{"compound": "W3MoO12 (tungsten molybdenum oxide)", "space_group": "No. 75", "system": "ε = +2% along [001], all other strain components zero", "method": "PBE0@PBE", "theoretical energy gap [eV]": 2.94}
{"compound": "Sc2ZnSnO6", "space_group": "P-6m2", "system": "at 8 GPa", "method": "GW (G₀W₀@PBE)", "theoretical energy gap [eV]": 1.72}
{"compound": "hexagonal zinc(II) sulfide", "method": "LDA", "theoretical energy gap [eV]": 2.45, "experimental value": "band gap = 3.91 eV (2H, 2 K, gap at Gamma)"}
{"compound": "TaNb3P4", "space_group": "Pmm2", "method": "HSE06", "theoretical energy gap [eV]": 0.00}
{"compound": "zirconium titanate", "space_group": "No. 12", "system": "ε_biax = +1.5% in the (010) plane", "method": "r²SCAN", "theoretical energy gap [eV]": 3.77, "experimental value": "unstrained ZrTiO4 (alloy, Pbcn): band gap = 3.65 eV (diffuse reflectance at room temperature)"}
{"compound": "intermetallic TiWAl2", "space_group": "No. 47", "method": "revPBE", "theoretical energy gap [eV]": 0.00}
{"compound": "SiGeO4", "space_group": "No. 1", "system": "62% unlike-species pairs, P1 ordering", "method": "SCAN", "theoretical energy gap [eV]": 4.84}
{"compound": "GaAlAs2 (gallium aluminum arsenide)", "space_group": "No. 156", "method": "PBE", "theoretical energy gap [eV]": 0.60}